formula & space group & system & theory & remark & result & expt. \\
\hline
cubic perovskite BiFeO3 & - & - & r2SCAN & - & density of states within about 0.2 eV of the Fermi level 0.408 states/eV per atom; spin polarisation near the Fermi level -46.61 %; largest spin moment on one atom 3.217 μB & BiFeO3 (R3c): ordered moment 3.9 μB (for Fe, give or take 0.2, including the spin that spreads onto neighbouring oxygen, at 5 K, by inelastic neutron scattering, on a single crystal) \\
Y6CoBr10 & P-1 & -3% [100] uniaxial strain, lateral dimensions fixed & PBE & - & largest spin moment on one atom 0.148 μB & - \\
Nb2CSb MAX phase & - & - & MACE-MPA-0 (machine-learned potential) & - & lowest optical phonon at the zone centre (negative if imaginary) 68.97 cm⁻¹ & - \\
RbLaMn4As4 & C2/m & +2.25% shear deformation between [010] and [001] & PBE & - & largest spin moment on one atom 3.445 μB; energy relative to the unstrained cell 1.137 meV/atom; shear stress 0.759 GPa & - \\
MnAu2 & I4/mmm & 10 GPa & CHGNet 0.3.0 (machine-learned potential) & - & volume 15.9 Å³ per atom & - \\
LaTiNO2 & Imma & - & PBEsol & - & volume 12.0 Å³ per atom & - \\
MgCdS2O8 & Amm2 & - & PBEsol & - & density 3.849 g/cm³; mean distance to the nearest neighbour 1.588 Å; lattice constant a 6.546 Å; lattice constant b 6.545 Å; lattice constant c 6.622 Å; mean distance from the Mg site to its 8 nearest neighbours 2.364 Å & - \\
TaW2MoP4 & Cm & biaxial ε_∥ = +0.8%, (001) plane & PBEsol & - & lattice constant a 14.16 Å; lattice constant b 3.247 Å; lattice constant c 5.580 Å; density 10.87 g/cm³; mean distance to the nearest neighbour 2.453 Å; shortest distance from W to its first shell of neighbours 2.435 Å & - \\
Hf4ZrC5 & I4/mmm & -0.75% biaxial strain in the (001) plane & PBE & - & volume 12.5 Å³ per atom & - \\
CuPt-ordered InGaP2 & R3m & -1.2% biaxial strain in the (10-10) plane & GFN1-xTB (tight binding) & - & volume 23.8 Å³ per atom & - \\
ordered Mg0.875Zn0.125O & Cmmm & uniaxial strain ε = -0.75% along [100] & PBE & - & calculated band gap 3.88 eV & - \\
Pb3S2Te & P-3m1 & - & HSE03 & - & calculated smallest direct gap 0.932 eV & - \\
BiSbTe3 & - & 2D sheet, in-plane strain: -1%, biaxial & PBEsol & - & ionization potential 5.02 eV & - \\
MgCdSSe & Pmm2 & uniaxial strain ε = +1% along [010] & PBEsol & - & lattice constant a 4.170 Å; lattice constant b 4.210 Å; lattice constant c 17.38 Å; density 4.044 g/cm³; mean distance to the nearest neighbour 2.521 Å; shortest distance from Mg to its first shell of neighbours 2.463 Å & - \\
MoReTe4 & P-6m2 & - & r2SCAN & doubtful: it includes the strain energy of another functional's geometry & energy of formation -0.05 eV per atom & - \\
YMoSi & P4/nmm & - & PBE & doubtful: it includes the strain energy of another functional's geometry & energy of formation -0.53 eV per atom & - \\
L10 NiPt & - & - & PBEsol & - & volume 12.8 Å³ per atom & - \\
TaRuRhCo & Pmmm & uniaxial strain ε = -3% along [010] & PBEsol & - & volume 13.3 Å³ per atom & - \\
YInAlN3 & P2_1 & +2.4% shear deformation between [100] and [010] & PBEsol & - & mean distance to the nearest neighbour 1.997 Å; shortest distance from N to its first shell of neighbours 1.880 Å; longest distance from N to its first shell of neighbours 1.922 Å & - \\
Ge7S3Se4 & R3m & R3m configuration, 29% heteroatomic pairs & PBE & - & energy of formation -0.26 eV per atom & - \\
ordered W0.5Mo0.5O3 & P2_1 & uniaxial strain ε = +1% along [100] & PBEsol & doubtful & mean electron mass 0.44 electron masses & - \\
Zr2CN & R-3m & - & PBE & - & density 6.856 g/cm³; mean distance to the nearest neighbour 2.324 Å; lattice constant a 3.291 Å; lattice constant c 16.15 Å; mean distance from the Zr site to its 6 nearest neighbours 2.328 Å & - \\
InGaAl2O6 & Cm & -3% equibiaxial strain in (010), other strain components zero & PBE+D4 & - & calculated smallest direct gap 3.482 eV & - \\
NiAs-type CrTe & - & - & PBEsol & - & net moment 1.71 μB per atom & saturation moment per atom 1.25 μB \\
Zr2HfN3 & Immm & - & PET-OMat-S (machine-learned potential) & - & energy of formation -1.82 eV per atom & - \\
TaVCSi & R3m & - & PET-OMat-S (machine-learned potential) & without LO-TO splitting & top optical phonon 670 cm⁻¹ & - \\
SnSi4C5 & P3m1 & -3% uniaxial strain along [1-100] & PET-MAD-S 1.6 (machine-learned potential) & - & energy relative to the unstrained cell 12.18 meV/atom; uniaxial stress, positive in tension -11.50 GPa & - \\
NbMo & Cmm2 & -1.5% biaxial strain in the (001) plane & r2SCAN & - & volume 16.5 Å³ per atom & - \\
Sr2AsF & P4/mmm & biaxial ε_∥ = -1%, (001) plane & PBEsol & - & calculated band gap 0.00 eV & - \\
ordered W0.25Mo0.75N & P-3m1 & - & PET-OMat-S (machine-learned potential) & - & lowest optical phonon at the zone centre (negative if imaginary) 88.79 cm⁻¹ & - \\
SnCdO2 & P4mm & - & PBE+D3 & - & volume 18.3 Å³ per atom & - \\
BaSr4Mn5O15 & R-3m & - & PBE+U & - & largest spin moment on one atom 3.330 μB & - \\